Calculated properties

Q: What does DFT (PBEsol) give for MgV4Co5 (space group P4/mmm) (remark: doubtful: two programs disagree under PBEsol)?
A: The refractive index at 589 nm is 4.589, the extinction coefficient at 589 nm is 3.818, the refractive index at 193 nm is 1.022 and the extinction coefficient at 193 nm is 2.317.

Q: What does r2SCAN+rVV10 give for molybdenum ditelluride (space group P-6m2) (under 2 GPa) (remark: doubtful)?
A: The refractive index at 589 nm is 4.140.
Measurements on MoTe2 (2H, P63/mmc) at ambient pressure find a refractive index of 3.3 (at 1550 nm, along c, spectroscopic ellipsometry).

Task: estimate the DFT (PBEsol) result for Mo7W5 (space group P2/m) (-2% isotropic strain within the (001) plane) (remark: doubtful).
Answer: refractive index at 589 nm 3.988

Q: What does DFT (PBEsol) give for PtSbS (space group P213) (at 6 GPa) (remark: doubtful)?
A: The refractive index at 589 nm is 3.638, the extinction coefficient at 589 nm is 1.770 and the refractive index at 193 nm is 1.843.